[PBEsol] rutile SnO₂: volume = 12.6 Å³ per atom [measured: volume 11.91 Å³/atom (diffraction)]
[PET-OMat-S (machine-learned potential)] HfNbTi₂Si₄ (Pmmm, No. 47), -1.6% biaxial strain in the (100) plane: energy relative to the unstrained cell = 4.063 meV/atom, mean in-plane stress, positive in tension = -2.629 GPa
[PBEsol] Al4PAs3 (Pmm2), +2% biaxial strain in the (001) plane (remark: doubtful): mean electronic relative permittivity = 9.361, long-wavelength refractive index (mean over directions) = 3.060
[vdW-DF2] CuPt (P4/mmm), at 6 GPa: volume = 14.8 Å³ per atom
[HSE06@PBE] SnMgO2 (Cm): calculated smallest direct gap = 3.303 eV
[PBEsol] L10 CoNi: lowest optical phonon at the zone centre (negative if imaginary) = 204.1 cm⁻¹
[LDA] ordered GeS₀.₅Te₀.₅ (Cm, No. 8), -1.5% biaxial strain in the (100) plane: energy relative to the unstrained cell = 3.603 meV/atom, mean in-plane stress, positive in tension = -1.706 GPa
[r2SCAN] SnSi₂CGe₂ (I4̄m2, No. 119), +1.6% biaxial strain in the (001) plane, other dimensions held: mean in-plane stress, positive in tension = 3.039 GPa
[HSE06] InSbSeTe₂, 2D form: ionization potential = 5.31 eV
[PBE] perovskite KMgF₃ (Pm3̄m, No. 221), +2% biaxial strain in the (001) plane: mean electronic relative permittivity = 2.058, long-wavelength refractive index (mean over directions) = 1.434, birefringence (extraordinary less ordinary index) = -0.004 [measured: unstrained KMgF3 (Pm-3m): electronic permittivity 1.85 (single crystal, infrared reflectivity at room temperature), refractive index 1.404 (at 632.8 nm)]
[PBEsol] InH₂F (P4/mmm, No. 123): volume = 15.1 Å³ per atom
[PET-MAD-S 1.6 (machine-learned potential)] TaZr₂N₃ (I4/mmm, No. 139), +1.5% uniaxial strain along [100]: energy relative to the unstrained cell = 2.014 meV/atom, uniaxial stress, positive in tension = 3.653 GPa
[r2SCAN+rVV10] GaAl₂SbAs₂ (P3m1, No. 156): calculated band gap = 0.28 eV
[LDA] rock-salt ScN, at 15 GPa: density of states within about 0.2 eV of the Fermi level = 0.040 states/eV per atom
[LAK] Ta4NbN5 (Amm2), -3% biaxial strain in the (001) plane: volume = 10.6 Å³ per atom
[rev-vdW-DF2] GeBiSb₃Te₇ (P3m1, No. 156), -0.75% biaxial strain in the (0001) plane (remark: doubtful: the gap is so narrow that the bands may be inverted): mean electron mass = 0.10 electron masses
[RPBE] MnFeCo (P3m1, No. 156): density of states within about 0.2 eV of the Fermi level = 1.351 states/eV per atom, mean Fermi velocity = 2.953 10⁵ m/s
[MS2] SnSSe, 2D form, +2.25% uniaxial strain in its plane, at right angles to a shortest lattice vector: ionization potential = 6.35 eV
[PBE] Fe5Si3 (P63/mcm): density of states within about 0.4 eV of the Fermi level = 0.852 states/eV per atom, spin polarisation near the Fermi level = -47.80 %, largest spin moment on one atom = 1.868 μB [measured: ordered moment 1.05 μB (Mn5Si3 type, for Fe, one of two inequivalent Fe sites)]
[PBEsol] CrHfCN (Cm): energy of formation = -0.86 eV per atom
[PBE] ZnAl₂S₄ (Fd3̄m, No. 227), +0.8% uniaxial strain along [110]: density = 3.189 g/cm³, mean distance to the nearest neighbour = 2.376 Å, shortest distance from Al to its first shell of neighbours = 2.424 Å, longest distance from Al to its first shell of neighbours = 2.437 Å, mean transverse strain = -0.211 % [measured: unstrained ZnAl2S4 (spinel, Fd-3m): density 3.3 g/cm³]
[r2SCAN] TiNb₄VN₆ (Pmm2, No. 25), at 4 GPa: volume = 10.1 Å³ per atom
[PBEsol] ZrTi₅N₄O₆ (Cm, No. 8), -1% biaxial strain in the (001) plane: calculated band gap = 1.58 eV
[TPSS] rock-salt CrN (Fm-3m) (remark: not the ground state): density of states within about 0.2 eV of the Fermi level = 0.829 states/eV per atom, mean Fermi velocity = 2.349 10⁵ m/s, spin polarisation near the Fermi level = 77.93 %, largest spin moment on one atom = 2.260 μB [measured: ordered moment 2.4 μB (for Cr, in the orthorhombic phase below the Néel point, by neutron diffraction)]